First-principles data

When Ba3ZnIn (space group Cmcm, no. 63) is calculated with r2SCAN+rVV10, the formation energy per atom is -0.31 eV atom⁻¹.
We ran r2SCAN+rVV10 on XeNO3F (space group P21/c) and found that its formation energy per atom is -0.22 eV atom⁻¹.
We ran r2SCAN+rVV10 on rhabdophane-type samarium(III) phosphate (space group P6422, no. 181) and found that its formation energy per atom is -3.28 eV atom⁻¹. In experiments on SmPO4 (monazite, P21/c), the formation enthalpy is -1966 kJ/mol (powder, 298.15 K, high temperature drop solution calorimetry).
We ran r2SCAN+rVV10 on Bi24PdTe23Se24 (space group P1, no. 1) and found that its formation energy per atom is -0.27 eV atom⁻¹.
When AgCdAlTe3 (space group C2221, no. 20) is calculated with r2SCAN+rVV10, the formation energy per atom is -0.43 eV atom⁻¹.
When AgAsTeO6 (space group P312, no. 149) is calculated with r2SCAN meta-GGA, the formation energy per atom is -0.99 eV atom⁻¹.
We ran r2SCAN+D4 on trigonal Bi2Ge2Te5 and found that its formation energy per atom is -0.15 eV atom⁻¹. When it is measured, the formation enthalpy is -210 kJ/mol (powder, 298 K, EMF of concentration cells).
We ran r2SCAN+rVV10 on InSb3Se6 (space group P21/m, no. 11) and found that its formation energy per atom is -0.38 eV atom⁻¹.
We ran r2SCAN+rVV10 on YTi3N4 (space group Pm-3m, no. 221) and found that its formation energy per atom is -1.77 eV atom⁻¹.
When dicesium carbonate (Cs2CO3) (space group P21/c, no. 14) is calculated with r2SCAN+rVV10, the formation energy per atom is -1.94 eV atom⁻¹. Measurements on it find a formation enthalpy of -1119 kJ/mol (298 K).
We ran r2SCAN meta-GGA on CdSc2Se4 (space group Fd-3m, no. 227) and found that its formation energy per atom is -1.63 eV atom⁻¹.
When 2H-tungsten(IV) sulfide is calculated with r2SCAN+rVV10, the formation energy per atom is -0.92 eV atom⁻¹. As measured, it has a formation enthalpy of -62 kcal/mol (298 K).